First-principles data

With WC, we obtain for Na5RbS6 [No. 38] (under biaxial strain of +3% in the (010) plane) an electron band mass of 0.39 m_e.

Calculations on CNVW [No. 160] with DFT-PBEsol yield a density of states within about 0.2 eV of the Fermi energy of 0.448 states/eV per atom and a Fermi velocity averaged over the Fermi surface of 4.556 10⁵ m/s.

As measured, unstrained InGaO3 (β-Ga2O3 type, C2/m) has a band gap of 3.3 eV (approximate). Calculations on InGaO3 [R3c] (+1.6% biaxial strain in the (11-20) plane, other dimensions held) with HSE06@PBE yield a calculated Eg (direct) of 3.076 eV.

When Al0.75Ga0.25N (alloy, wurtzite, P63mc) is measured, the band gap is 5.25 eV (film, 300 K, deep-UV photoluminescence). Calculations on GaAl3N4 [P-43m] (+1.6% biaxial strain in the (001) plane, other dimensions held) with HSE06@PBE yield a calculated Eg (direct) of 4.498 eV.

Calculations on an isolated sheet of HfS2Se2Sn (uniaxial strain of -1.5% in the sheet plane, transverse to the shortest primitive vector) with DFT-PBEsol yield a ΔE vs. the undeformed cell of 1.688 meV per atom and a σ2D (uniaxial, tensile positive) of -0.908 N/m.

With DFT-r2SCAN, we obtain for chalcopyrite MgN2Si [No. 122] (+0.8% [001] uniaxial strain) a volume of 10.6 Å³ per atom.

Calculations on AlIn2O6Y [No. 156] (9 GPa) with rSCAN (remark: doubtful) yield a direction-averaged hole mass mh (harmonic mean) of 7.174 m_e.

With PW91, we obtain for GeSi2Sn [No. 25] (+3% [001] uniaxial strain) a ΔE vs. the undeformed cell of 5.927 meV per atom and a uniaxial tensile stress (negative in compression) of 2.616 GPa.

Calculations on O2TeY2 [No. 139] with DFT-PBEsol yield a volume of 18.6 Å³ per atom.

Calculations on BInNP [No. 156] with optB88-vdW yield a volume of 16.9 Å³ per atom.

Calculations on InAlAsSb [P3m1] (-1% uniaxial strain along [11-20]) with DFT (LDA) yield a cell length a of 4.263 Å, a c-axis length of 7.094 Å, a crystal density of 5.067 g/cm³, a mean nearest-neighbour (NN) spacing of 2.586 Å, a minimum distance from As to its nearest neighbors of 2.540 Å and a longest As bond length in the first coordination shell of 2.615 Å.

With SCAN, we obtain for MoFeSn [P63/mmc] (-3% biaxial strain in the (0001) plane) a calculated energy band gap of 0.00 eV.

With DFT-PBEsol, we obtain for an isolated sheet of MoS3SeV a density of states within about 0.2 eV of the Fermi energy of 0.599 states/eV per atom.

Experimentally, S2Ta (2H, P63/mmc) has a highest zone-centre phonon of 404 cm⁻¹ (single crystal, 300 K, Raman spectroscopy). Calculations on 1T-S2Ta with vdW-DF-C09 (remark: without LO-TO splitting) yield a highest-frequency Γ mode without LO–TO splitting of 375 cm-1.

Calculations on an isolated sheet of MoS4W with DFT-PBEsol yield a cell length a of 3.144 Å, a lattice parameter b of 5.446 Å, a mean nearest-neighbour (NN) spacing of 2.394 Å, a thickness between the outermost atoms of 3.126 Å, a minimum distance from Mo to its nearest neighbors of 2.393 Å and a longest Mo bond length in the first coordination shell of 2.398 Å.

With DFT (LDA), we obtain for Mg7O8Zn [No. 65] (-2.25% strain along [100], no Poisson relaxation) a direction-averaged hole mass mh (harmonic mean) of 1.764 m_e, a ΔE vs. the undeformed cell of 5.705 meV per atom and a uniaxial tensile stress (negative in compression) of -8.736 GPa.